Calculated properties

barium magnesium telluride (Ba4MgTe5) (#166) by PBEsol (remark: without LO-TO splitting) → highest zone-center phonon frequency 198 cm-1
Fe9AlZn2 (P-3m1) by PBEsol → bulk modulus 152 GPa
Ir3CuAl4 intermetallic (#123) by r2SCAN+SOC → density of states within about 0.2 eV of the Fermi level 0.309 states/eV per atom
strontium vanadium fluoride (SrVF6) (#166), under biaxial strain of +2% in the (11-20) plane by HSE06 → lowest optical phonon at the zone centre (negative if imaginary) 25.21 cm⁻¹
SrZnO2 (strontium zinc oxide) (#63), with the lattice vectors of BaZnO2 by HSE06 → mean distance to the nearest neighbour 2.195 Å, mean distance from the Sr site to its 6 nearest neighbours 2.719 Å
Hg4CdSe2Te3 (#44), under biaxial strain of +0.5% in the (010) plane by r2SCAN → lowest optical phonon at the zone centre (negative if imaginary) 12.54 cm⁻¹
L12 Pt3Pb by SCAN → density of states within about 0.2 eV of the Fermi level 0.287 states/eV per atom, mean Fermi velocity 3.260 10⁵ m/s
Rb4HCl2Br (P2/m), on the lattice of Cs4HCl2Br by vdW-DF3-opt2 → theoretical smallest direct gap 2.985 eV
TiCuZnAl (Pmmm), on the lattice of TiAuZnAl by WC → density of states within about 0.2 eV of the Fermi level 0.773 states/eV per atom, mean Fermi velocity 3.415 10⁵ m/s
beryllium magnesium tin phosphide (BeMgSn2P4) (#121) by rVV10 → hole mass (harmonic mean over directions) 0.199 m_e, shear modulus (Hill average) 36.48 GPa, Young's modulus (Hill average) 92.05 GPa, elastic constant C11 103.1 GPa, elastic constant C12 46.65 GPa
ZnHg2SeTe2 (#156) by PBEsol → bulk modulus 47 GPa
cadmium beryllium sulfide (Cd6BeS7) (#160) by HSE06 → theoretical band gap 2.3 eV
Y2Ni2Ga (Immm), +0.75% biaxial strain in the (001) plane by LDA → volume 17 Å³/atom
LaPdInGa2 intermetallic (#119) by PBEsol → theoretical band gap 0.0 eV
niobium chromium carbide (Nb3CrC4) (#221), under biaxial strain of -2% in the (001) plane by PBEsol+DMFT → largest lasting moment of a d shell in the paramagnet 1.487 μB, largest instantaneous moment of a d shell 2.354 μB, mass enhancement of the quasiparticles 2.444
TeO3 (tellurium trioxide) (#167), under biaxial strain of -1.5% in the (11-20) plane by MS-B86bl → volume 12 Å³/atom; vs experimental value: unstrained TeO3 (R-3c): volume 11.35 Å³/atom (diffraction)
Be2F3I (#8) by HSE06+D3 (remark: doubtful: two programs disagree under rVV10) → lattice constant a 11.65 Å, lattice constant c 4.771 Å
CdHg3Se3Te (#8) by r2SCAN → highest zone-centre vibration of the computed cell 175.4 cm⁻¹
TiIn intermetallic (#51) by r2SCAN → volume 19 Å³/atom
Sb3GaN2As2 (#35), with the lattice vectors of In3GaN2As2 by HSE06 → density of states within about 0.2 eV of the Fermi level 0.234 states/eV per atom
ScNbCo4 intermetallic (#216), under biaxial strain of +1% in the (110) plane by PET-OMat-S (machine-learned potential) (remark: without LO-TO splitting) → highest zone-center phonon frequency 325 cm-1
SrZrO3 (strontium zirconate) (#148) by HSE06 → theoretical smallest direct gap 6.431 eV
NbS2 (niobium disulfide) (#166) by GFN1-xTB (tight binding) → density of states within about 0.2 eV of the Fermi level 1.086 states/eV per atom, mean Fermi velocity 1.945 10⁵ m/s
silver tantalum chloride (AgTaCl6) (#148), biaxially strained by +1.5% in the (0001) plane, cell otherwise fixed by PBEsol → lowest optical phonon at the zone centre (negative if imaginary) 43.53 cm⁻¹